Formula & Symmetry & lab value & Functional & Volume [Å³/atom] \\
\hline
Mg3ZnSe2Te2 & Pmm2 & - & r2SCAN+SOC & 28.8 \\
ReRh5Ni2 & I4/mmm & - & DFT-PBEsol & 13.0 \\
wurtzite HgTe & - & HgTe (F-43m): volume 33.70 Å³/atom (diffraction) & HSE03 & 35.7 \\
Cs2ZnCl3F2 & Amm2 & - & DFT (r2SCAN) & 27.3 \\
CoO6Sr2V & Fm-3m, #225 & - & PET-MAD-S 1.6 (machine-learned potential) & 10.9 \\
Cu2Ni3Pt & P-3m1, #164 & - & PET-OMat-S (machine-learned potential) & 12.0 \\
Cd5P4Sr & P-3m1, #164 & - & DFT (r2SCAN) & 22.8 \\
GaPdSc & P63/mmc, #194 & - & DFT (r2SCAN) & 17.1 \\